Formula, Space group, Case, experimental value, Functional, Result
2H-MoTe2, P63/mmc, -3% biaxial strain in the (0001) plane, unstrained MoTe2 (P63/mmc): volume = 24.96 Å³/atom (diffraction), rev-vdW-DF2, average volume per atom 24.2 Å³/atom
tetragonal scheelite BiVO4, I41/a, -2% biaxial strain in the (001) plane, "unstrained BiVO4 (pucherite, Pbcn): density = 6.57 g/cm³ (calculated from X-ray cell); unstrained BiVO4 (tetragonal scheelite type, I41/a): a = 5.147, c = 11.722 Å", DFT-r2SCAN, cell parameter a 5.019 Å; lattice constant c 11.89 Å; D_calc 7.185 g/cm3; average distance from each atom to its closest neighbor 1.828 Å; shortest O–neighbor distance in the first coordination shell 1.717 Å; longest center-to-vertex distance in the O coordination polyhedron 1.717 Å